Crystal	Symmetry	System	Theory	Remark	Result	measured
monoclinic Mg4CuGaO6	P2/m, monoclinic	-	SevenNet-l3i5 (machine-learned potential)	-	polycrystalline shear modulus in the Voigt-Reuss-Hill approximation 72.85 GPa; Hill-averaged Young's modulus 185.6 GPa; Hill-averaged Poisson ratio 0.273; speed of sound (longitudinal, polycrystalline) 7.157 km s⁻¹; transverse acoustic velocity vT in polycrystalline form 3.996 km s⁻¹; Debye temperature (elastic) 616.8 K	-
rhombohedral MgSnCSe	R3m, rhombohedral	-	MACE-MPA-0 (machine-learned potential)	-	lowest zone-center optical phonon frequency (negative if imaginary) 90.33 cm-1	-
hexagonal CuIr	P-6m2, hexagonal	-	DFT-PBEsol	without LO-TO splitting	highest Γ-point phonon frequency 248 cm-1	-
Ba2ZnS3	Pnma	-	HSE06@PBE	-	calculated band gap Eg 2.99 eV	band gap 3.18 eV (powder, optical absorption spectrum)
cubic GeTe	Fm-3m	-	DFT (LDA)	-	average volume per atom 25.4 Å³ per atom	volume 26.81 Å³/atom (diffraction)
InSbSTe2	-	isolated sheet, with the lattice vectors of BiSbSTe2	DFT-PBEsol	doubtful	electron affinity χ 5.29 eV	-
orthorhombic scandium orthotantalate	Cmmm, orthorhombic	under biaxial strain of -0.8% in the (001) plane	DFT-PBEsol	-	average volume per atom 11.7 Å³ per atom	-
NaGaSSe	-	isolated sheet	r2SCAN+D4	-	electronic DOS in a window of about ±0.2 eV centered on the Fermi energy 1.226 states/eV per atom	-
GeSiC2	P-6m2	-	DFT (LDA)	-	E_form 0.65 eV/atom	-
orthorhombic ordered Ge0.5Si0.5O2	Cmmm, orthorhombic	-	LDA+U	-	calculated band gap Eg 3.41 eV	-
tetragonal Cu2Cr2PAs	P4mm, tetragonal	under +1.8% shear between [110] and [001]	DFT-PBEsol	-	net magnetic moment μ 0.03 μB per atom	-
rhombohedral ordered Ga0.5Al0.5N	R3m, rhombohedral	-	PET-OMAD-S (machine-learned potential)	-	average volume per atom 10.9 Å³ per atom	-
trigonal Al3P2As	P3m1, trigonal	-	PET-OMAD-S (machine-learned potential)	-	polycrystalline shear modulus in the Voigt-Reuss-Hill approximation 40.45 GPa; Hill-averaged Young's modulus 103.4 GPa; elastic stiffness c11 140.6 GPa; elastic stiffness c12 51.65 GPa; elastic stiffness c13 41.97 GPa; elastic stiffness c33 148.6 GPa	-
cubic K2SnCl6	Fm-3m	+0.75% biaxial strain in the (001) plane	DFT-PBE	-	average volume per atom 30.0 Å³ per atom	unstrained K2SnCl6 (Fm-3m): volume 27.45 Å³/atom (diffraction)
tetragonal Ba2ScNbO6	P4/mmm, tetragonal	-	DFT-r2SCAN	-	average volume per atom 14.1 Å³ per atom	-
CaCrSnO5	C2/c	-	PBE+U	-	largest on-site spin moment 2.220 μB	-
Cu2InGaO4	P2/m	-	PBE+U	doubtful	directionally averaged hole effective mass (harmonic mean) 1.216 m_0	-
fcc elemental silver	-	-1.5% uniaxial deformation along [110]	MACE-MPA-0 (machine-learned potential)	-	average volume per atom 17.9 Å³ per atom	unstrained Ag (Fm-3m): volume 17.06 Å³/atom (diffraction)
rhombohedral YIn3O6	R3, rhombohedral	-	SevenNet-0 (machine-learned potential)	-	average volume per atom 13.7 Å³ per atom	-
monoclinic SrNb2C2	P2/m, monoclinic	under biaxial strain of +2% in the (010) plane	DFT-r2SCAN	-	lattice parameter along the a axis 5.131 Å; length of lattice vector b 3.229 Å; cell parameter along the c axis 5.919 Å; density 5.464 g/cm3; mean NN distance 2.246 Å; minimum distance from C to its nearest neighbors 2.031 Å	-
Cd2SSe	P3m1	P3m1 order with 33% unlike pairs	DFT-PBEsol	-	average volume per atom 26.3 Å³ per atom	-
rhombohedral Ni3Cu3Sn2	R3m, rhombohedral	-	PET-OMat-S (machine-learned potential)	without LO-TO splitting	highest Γ-point phonon frequency 211 cm-1	-
trigonal ZrSnS3Se	P3m1, trigonal	P = 1.5 GPa	PET-OMAD-S+D3(BJ) (machine-learned potential)	-	average volume per atom 20.8 Å³ per atom	-
monoclinic SiWO5	Pm, monoclinic	-	PET-OMat-S (machine-learned potential)	-	maximum zone-centre vibrational frequency of the computational cell 1034 cm-1	-